How well do first-principles methods describe USSe (Pnma)?

Net moment. Calculations give 0.667 μB/atom with HSE06, 0.667 μB/atom with rVV10, 0.659 μB/atom with PBEsol, 0.667 μB/atom with r2SCAN, 0.667 μB/atom with HSE12s, 0.667 μB/atom with mBEEF, 0.636 μB/atom with r2SCAN+SOC, 0.667 μB/atom with PBE, 0.519 μB/atom with PBEsol+SOC and 0.66 μB/atom with rev-vdW-DF2. Measurements give 0.3633 μB (saturation moment per atom, 2 K, SQUID magnetometry), 0.333 μB (saturation moment per atom, PbCl2 type) and 0.5 μB (saturation moment per atom, magnetisation).